First-principles data

r²SCAN gives a zinc-on-gallium substitution (ZnGa) in Pd$_{5}$GaP (#123) (1 out of 4) an electronic density of states near the Fermi level (within about 0.4 eV) of 0.202 states/eV per atom. HSE predicts that TaNi$_{2}$Al$_{3}$ (#123) has an electronic density of states near the Fermi level (within about 0.4 eV) of 0.291 states/eV per atom. r²SCAN gives Cu substituting for Co (site 3 of 5) in Co5Pd3 (R3m) (5% Cu) an electronic density of states near the Fermi level (within about 0.4 eV) of 0.915 states/eV per atom, a spin polarisation of the electronic states near the Fermi level of -66.70 %, a total spin magnetic moment of the cell of 40.34 μB and a maximum site-projected spin moment of 2.107 μB. LDA predicts that Ir$_{3}$S$_{8}$ (#148) has an electronic density of states near the Fermi level (within about 0.4 eV) of 0.266 states/eV per atom. GFN1-xTB (tight binding) gives a neutral Se vacancy (site 4 of 8) in NbWMo2Se8 (Cm) (24-atom cell) an electronic density of states near the Fermi level (within about 0.4 eV) of 0.548 states/eV per atom. GGA-PBEsol gives an indium-on-germanium substitution (InGe) (site 1 of 3) in SnGe$_{7}$ (#146) (1 out of 28) an electronic density of states near the Fermi level (within about 0.4 eV) of 0.261 states/eV per atom. r²SCAN gives a neutral nitrogen vacancy defect (VN) (site 2 of 4) in Ga$_{2}$Al$_{3}$N$_{4}$P (#160) (30-atom supercell) an electronic density of states near the Fermi level (within about 0.4 eV) of 0.130 states/eV per atom. In experiments on AgNiO2 (2H hexagonal, charge-ordered sqrt3 x sqrt3 cell, P6322), the ordered moment is 1.522 μB (for Ni, 4 K, neutron powder diffraction). EV93 gives 3R-AgNiO2 (R-3m) an electronic density of states near the Fermi level (within about 0.4 eV) of 0.454 states/eV per atom, a spin polarisation of the electronic states near the Fermi level of 87.80 % and a maximum site-projected spin moment of 0.823 μB. HSE gives a boron-on-carbon substitution (BC) in γ-molybdenum monocarbide (#187) (1 out of 18) an electronic density of states near the Fermi level (within about 0.4 eV) of 0.189 states/eV per atom. GGA-PBEsol gives a neutral palladium vacancy defect (VPd) in ScPtPd$_{2}$ (#123) (32-atom supercell) an electronic density of states near the Fermi level (within about 0.4 eV) of 0.649 states/eV per atom. MVS gives a lithium-on-copper substitution (LiCu) (site 1 of 3) in Co$_{7}$Cu$_{3}$ (#156) (16.7% Li doping) an electronic density of states near the Fermi level (within about 0.4 eV) of 0.728 states/eV per atom, a spin polarisation of the electronic states near the Fermi level of -64.21 %, a total spin magnetic moment of the cell of 24.48 μB and a maximum site-projected spin moment of 1.860 μB. BEEF-vdW predicts that a gallium-on-silicon substitution (GaSi) (site 3 of 4) in Pt$_{3}$Ni$_{3}$Ge$_{2}$Si$_{4}$ (#25) (1 out of 16) has an electronic density of states near the Fermi level (within about 0.4 eV) of 0.275 states/eV per atom. GGA-PBEsol gives a manganese-on-molybdenum substitution (MnMo) (site 1 of 2) in Mo$_{2}$Ir$_{3}$Co$_{3}$ (#187) (1 out of 6) an electronic density of states near the Fermi level (within about 0.4 eV) of 0.893 states/eV per atom, a spin polarisation of the electronic states near the Fermi level of 13.70 %, a total spin magnetic moment of the cell of 6.134 μB and a maximum site-projected spin moment of 2.287 μB. HSE predicts that a ruthenium-on-iron substitution (RuFe) (site 2 of 3) in Fe$_{4}$Co$_{3}$NiB$_{4}$ (#38) (1 out of 12) (remark: doubtful: the cell isn't fully relaxed) has an electronic density of states near the Fermi level (within about 0.4 eV) of 0.264 states/eV per atom, a spin polarisation of the electronic states near the Fermi level of -8.58 %, a total spin magnetic moment of the cell of 47.58 μB and a maximum site-projected spin moment of 3.115 μB. HSE gives a titanium-on-molybdenum substitution (TiMo) (15-fold site) in Mo$_{4}$Ni$_{3}$ (#65) (1 out of 16) an electronic density of states near the Fermi level (within about 0.4 eV) of 0.747 states/eV per atom. HSE predicts that Y$_{2}$CoNiB$_{2}$N$_{2}$ (#115) has an electronic density of states near the Fermi level (within about 0.4 eV) of 0.247 states/eV per atom.